Simulation summary

formula	space group	system	expt.	method	result
MnFe3Pt5Ni7	P2	-	-	GGA-PBEsol	net spin moment 1.2 μ_B/atom
ordered Cd0.5Zn0.5Se(010) surface	Cm, No. 8	slab thickness = 6.2 Å	bulk Cd0.5Zn0.5Se (alloy, F-43m): band gap = 2.1 eV (experimental value quoted from Adachi's 2009 compilation)	PBE0@PBE	calculated VBM–CBM gap 3.5 eV
HfTiNbN3	I4mm	(110) surface, 6.6 Å film	-	GGA-PBEsol	E_vac − E_F 2.7 eV
ordered TiSi0.75Ge0.25	P2/m, No. 10	neutral missing titanium atom (site 1 of 2), pure-element reservoirs, 32-atom supercell	-	GGA-PBEsol	formation energy 1.9 eV
As2BIn2P	I-4m2, No. 119	substitutional germanium on the boron site, sublattice concentration 1/5	-	GGA-PBE	a 4.000 angstrom; lattice constant c 17.62 angstrom; ⟨d⟩ from the doped site to its 4 NNs 2.680 angstrom; volumetric strain based on volume per atom 3.678 %
Cu4NaS4	P-3m1, No. 164	-	-	GGA-PBEsol	density of electronic states g(E) within roughly 0.4 eV on either side of the Fermi level 0.261 states/eV per atom
delta-NbNi3	-	neutral missing nickel atom (site 1 of 2), 32-atom cell, Ni-rich growth conditions	-	MACE-MPA-0 (machine-learned potential)	formation energy 1.7 eV
orthorhombic GeNi(001) surface	-	slab thickness = 8.6 Å	-	GGA-PBEsol	γ_surf 1.7 J/m^2
1T-Te2Ti	P-3m1, No. 164	substitutional bismuth on the tellurium site, -1.6% equibiaxial strain parallel to (0001), Bi doping level 5.56%	-	rev-vdW-DF2	density of electronic states g(E) within roughly 0.4 eV on either side of the Fermi level 0.560 states/eV per atom
NbS4W	P-6m2, No. 187	neutral tungsten-on-niobium antisite, 24-atom supercell	-	PBE+D3(BJ)	mean outward relaxation of the nearest neighbours around the defect -0.036 angstrom; largest displacement magnitude among host-lattice atoms 0.048 angstrom
ordered Sn0.5Ge0.5O2	Cmmm, No. 65	neutral missing germanium atom, 24-atom supercell	-	GGA-PBEsol	net spin magnetic moment per cell 3.998 μB; maximum spin magnetic moment on a single atom 0.485 μB
zinc-blende HgTe	-	-	volume = 33.70 Å³/atom (diffraction)	GGA-PBE	mean atomic volume 37 Å^3/atom